{"compound": "CuGeO2", "space_group": "P4/nmm", "system": "on the lattice of SnGeO2", "method": "DFT (r2SCAN)", "theoretical electronic band gap [eV]": 0.0}
{"compound": "ordered MoS₁.₇₅Se₀.₂₅", "space_group": "Pm", "method": "DFT (LDA)", "theoretical electronic band gap [eV]": 0.7}
{"compound": "Mg4As2Te", "space_group": "P4/mmm", "system": "on the lattice of Mg4As2Se", "method": "DFT-PBEsol", "mean nearest-neighbour distance [angstrom]": 2.681, "mean distance d_avg of the 6 nearest atoms from the Te site [angstrom]": 2.704}
{"compound": "AgPd2AuIn2", "space_group": "P3m1", "method": "MACE-MPA-0 (machine-learned potential)", "wavenumber of the lowest-lying optical phonon at the Brillouin zone centre (negative if imaginary) [1/cm]": 58.03}
{"compound": "Sr₂TiNbO₆", "space_group": "P4/mmm", "method": "vdW-DF-cx", "ΔHf [eV per atom]": -3.4}
{"compound": "In2GaN3", "space_group": "Cm", "system": "-0.5% biaxial strain in the (010) plane", "method": "DFT-PBEsol", "remark": "doubtful: the gap is so narrow that the bands may be inverted", "average electron effective mass [mₑ]": 0.03}
{"compound": "Ag2Bi2S3Te3", "space_group": "Cm", "method": "PBE+D3(BJ)", "remark": "doubtful: it includes the strain energy of another functional's geometry", "ΔHf [eV per atom]": 0.0}
{"compound": "Pb₂Bi", "space_group": "P6/mmm", "method": "DFT (r2SCAN)", "remark": "doubtful", "average DOS within approximately ±0.2 eV of the Fermi level [states/eV per atom]": 0.670, "mean Fermi velocity ⟨vF⟩ [10⁵ m/s]": 9.622}
{"compound": "MoSnS₂Se₂", "system": "nanosheet", "method": "DFT (r2SCAN)", "average DOS within approximately ±0.2 eV of the Fermi level [states/eV per atom]": 0.475}
{"compound": "Ru₂CoPtAl₄", "space_group": "Cmmm", "method": "DFT (LDA)", "remark": "doubtful: it includes the strain energy of another functional's geometry", "ΔHf [eV per atom]": -0.8}
{"compound": "Sn₇ZnO₈", "space_group": "Cm", "method": "rev-vdW-DF2", "mean distance d_avg of the 2 nearest atoms from the Zn site [angstrom]": 1.990}
{"compound": "KHF₂", "space_group": "I4/mcm", "system": "+1.2% equibiaxial strain in (110)", "method": "DFT (LDA)", "theoretical electronic band gap [eV]": 7.1}
{"compound": "LuNiFeO₄", "space_group": "R3m", "system": "-1% equibiaxial strain in (0001)", "method": "DFT-PBE", "strain perpendicular to the (0001) plane [%]": 0.999}
{"compound": "Na₂FeVO₄", "space_group": "C2/m", "method": "DFT-PBE", "degree of spin polarisation around EF [%]": -30.18, "highest spin moment of any atom [μB]": 3.585}
{"compound": "Ge₂Si", "space_group": "P3m1", "system": "+1.5% equibiaxial strain in (0001)", "method": "GW (G0W0 from PBE)", "theoretical minimum direct band gap [eV]": 0.756}
{"compound": "rock-salt TaC", "system": "[111] axis strained uniaxially by -2%", "experiment": "unstrained TaC (Fm-3m): volume 11.04 Å³/atom (diffraction)", "method": "PET-MAD-S 1.6 (machine-learned potential)", "average volume per atom [Å³/atom]": 11}